Crystal  Space group  Case  Theory  Volume [Å³ per atom]  lab value
InBPSb  R3m  under 3 GPa  optB88-vdW  22.0  -
lonsdaleite-type tin  -  -2% isotropic strain within the (11-20) plane  PET-OMat-S (machine-learned potential)  35.9  unstrained Sn (I41/amd): volume = 27.06 Å³/atom (298 K, diffraction)
Mn6AlGaC2  Fm-3m  -  CHGNet 0.3.0 (machine-learned potential)  11.0  -
SiSe2  Ibam  -0.75% biaxial strain in the (100) plane  PBE+D3(BJ)  26.7  unstrained SiSe2 (Ibam): volume = 28.25 Å³/atom (diffraction)
Cd2SnMgO4  P4mm  -  PBE  15.3  -
CdI2-type nickel ditelluride  -  -  vdW-DF2  27.6  volume = 22.94 Å³/atom (diffraction)
InGa2AlSb4  Pmm2  -0.75% isotropic strain within the (100) plane  PBEsol  29.9  -
Ir5CoAl6  Cmmm  -2% uniaxial strain along [100]  PBE  13.3  -
Ru3MnO8  C2/m  -1.5% isotropic strain within the (001) plane  PET-OMat-S (machine-learned potential)  10.6  -
In3GaTe2Se2  F222  under 3 GPa  PBEsol  25.1  -
Li8FeZnGe3  R3c  -  PBE  15.1  -
delafossite CuAlO2  R-3m  -  PBE  10.2  volume = 10.04 Å³/atom (diffraction)
ordered Ga0.75Al0.25N  P3m1  -  PBE  11.5  -
InPbS  R-3m  at 3 GPa  LDA  25.3  -
TiMnO4  Cmmm  -  PBE  10.1  -
ordered Hf0.5Zr0.5O2  Pban  -  PBEsol  10.9  -